First-principles data

DFT-PBEsol gives Cd4ZnS5 (I-4m2) ((001) in-plane biaxial strain of -2.4%, no out-of-plane cell relaxation) a theoretical direct band gap of 1.205 eV. TASK predicts that MgSn3O4 (P4mm) (2 GPa) has a theoretical direct band gap of 2.842 eV. hybrid DFT (HSE06) predicts that corundum-type Mg4Ta2O9 (P-3c1) (at 12 GPa) has a theoretical direct band gap of 5.997 eV. hybrid DFT (HSE06) gives GaB4AsSb4 (R3m) a theoretical direct band gap of 1.886 eV. DFT (LDA) predicts that Ba4Au2BiP (Pmmm) (remark: doubtful: the gap is so narrow that the bands may be crossed or inverted) has a theoretical direct band gap of 0.491 eV. DFT (r2SCAN) predicts that KLiZnO2 (C2/m) (ε_[001] = +3.6%, uniaxial) has a theoretical direct band gap of 2.790 eV. DSH predicts that MgAsP (C222) (applied [001]–[010] shear of +2.25%) has a theoretical direct band gap of 1.803 eV and a median optical transition energy of 4.876 eV. GW (G0W0 from PBE) gives sodium octafluorotantalate (Na3TaF8) (C2/c) (4 GPa) a theoretical direct band gap of 9.307 eV. r²SCAN+D3(BJ) gives Li2MgHgF6 (P4/mmm) a theoretical direct band gap of 4.323 eV. rev-vdW-DF2 gives CaBrCl (Cmmm) a theoretical direct band gap of 4.655 eV. DD-r²SCANH predicts that ZrTiPd2Si2 (R3m) ((11-20) in-plane biaxial strain of +0.8%) has a theoretical direct band gap of 1.577 eV and a median optical transition energy of 3.113 eV. HSE06+D3(BJ) predicts that C6H6N4O2 (P-1) (+2% biaxial strain in the (100) plane, other dimensions held) has a theoretical direct band gap of 4.016 eV. hybrid DFT (HSE06) predicts that Zn3Hg2S4Te (Imm2) ((001) in-plane biaxial strain of -1.6%) has a theoretical direct band gap of 0.776 eV. hybrid DFT (HSE06) gives Ca2Ga2O5 (Ima2) ((001) in-plane biaxial strain of +2%, no out-of-plane cell relaxation) a theoretical direct band gap of 3.582 eV. hybrid DFT (HSE06) predicts that CsCuBr2 (P4/nmm) has a theoretical direct band gap of 3.150 eV and a reciprocal of the direction-averaged inverse hole effective mass of 1.067 m_0. revTPSS predicts that SbSe2 (C2/m) has a theoretical direct band gap of 0.834 eV. GW (G0W0 from HSE06) predicts that NaCaLaBr6 (P3) (using the NaSrLaBr6 cell parameters) has a theoretical direct band gap of 6.591 eV. r²SCANh predicts that Na2SnBrI3 (I4mm) (6 GPa) has a theoretical direct band gap of 0.777 eV. DFT (r2SCAN) predicts that Ge2ZrTiO6 (Pm) has a theoretical direct band gap of 2.946 eV. B3LYP predicts that LiIn2AsS2 (I-4m2) has a theoretical direct band gap of 1.870 eV. hybrid DFT (HSE06) predicts that 75R-carborundum has a theoretical direct band gap of 4.095 eV. Experimentally, SiC (3C, F-43m) has a smallest direct gap of 6.0 eV (298 K). hybrid DFT (HSE06) predicts that Ba3Sr2CaO6 (C2) has a theoretical direct band gap of 3.973 eV. hybrid DFT (HSE06) gives Si6CSn4Ge (P1) (2 GPa) a theoretical direct band gap of 0.383 eV. Hartree-Fock gives ScGaB2O6 (R-3) (using the LuScB2O6 cell parameters) a theoretical direct band gap of 14.97 eV. rMS-RPBEl predicts that La4ScGa3O12 (P-1) (using the La4AlGa3O12 cell parameters) has a theoretical direct band gap of 4.929 eV. r²SCAN50 predicts that Rb4AuH3 (Fmmm) (on the lattice of Cs4AuH3) has a theoretical direct band gap of 5.262 eV. MGGAC predicts that AuScSe2 (P3m1) (using the AgScSe2 cell parameters) has a theoretical direct band gap of 1.635 eV. hybrid DFT (HSE06) predicts that Si2CAs4 (Aea2) has a theoretical direct band gap of 1.023 eV. GW (G0W0 from PBEsol) predicts that Cu2HgSiSSe3 (Cm) has a theoretical direct band gap of 0.407 eV. hybrid DFT (HSE06) gives CdZn3Se4 (I-42m) a theoretical direct band gap of 2.064 eV. When CdZn3Se4 (alloy, F-43m) is measured, the band gap is 2.46 eV (film, 15 K, photoluminescence). hybrid DFT (HSE06) gives LiVSe2 (R3m) ((0001) in-plane biaxial strain of +1.5%) a theoretical direct band gap of 0.733 eV, a reciprocal of the direction-averaged inverse hole effective mass of 1.163 m_0, a strain energy per atom of 4.254 meV atom⁻¹ and an average in-plane normal stress (+ tensile, − compressive) of 2.691 GPa. hybrid DFT (HSE06) gives Pb2SnS3 (Amm2) a theoretical direct band gap of 1.181 eV.